DFT results

Task: estimate the PBE result for Pd₅PtGe₂Si (space group Pm).
Answer: V/N 15.2 Å3/atom

Task: estimate the PBE result for AgAuNb₂Sc₂ (space group P1) (Cm ordering).
Answer: V/N 19.3 Å3/atom

Task: estimate the MACE-MPA-0 (machine-learned potential) result for MnPr₂N₂Cl₂ (space group I4/mmm).
Answer: V/N 18.1 Å3/atom

Task: estimate the rev-vdW-DF2 result for SnGeO₂ (space group Cmc2₁).
Answer: V/N 16.5 Å3/atom

Q: What does PBEsol give for Cd₂NF (space group R3̄m) (uniaxial strain ∥ [0001]: +1.5%)?
A: The V/N is 14.2 Å3/atom.

Q: What does LDA give for In₃CuNi₂ (space group Cmmm)?
A: The V/N is 16.6 Å3/atom.

Q: What does GFN1-xTB (tight binding) give for Th2S3-type titanium(III) oxide (space group Pnma)?
A: The V/N is 8.8 Å3/atom.
Experimentally, Ti2O3 (R-3c) has a volume of 10.44 Å³/atom (diffraction).

Task: estimate the PBE result for cesium lithium molybdate (space group F4̄3m).
Answer: V/N 22.1 Å3/atom

Q: What does PET-OMAD-S (machine-learned potential) give for Ga₂NiLa (space group Cmmm) (under 3 GPa)?
A: The V/N is 18.5 Å3/atom.

Q: What does MACE-MPA-0 (machine-learned potential) give for titanium dioxide (space group Pnma) (remark: doubtful)?
A: The V/N is 17.3 Å3/atom.
Experiment gives TiO2 (P42/mnm) a volume of 10.39 Å³/atom (diffraction).

Task: estimate the MACE-MPA-0+D3(BJ) (machine-learned potential) result for Hf3ZrO8 (space group Amm2) (-0.8% biaxial strain in the (001) plane).
Answer: V/N 11.0 Å3/atom

Q: What does PBEsol give for InRuLa₂O₆ (space group I4/m)?
A: The V/N is 12.9 Å3/atom.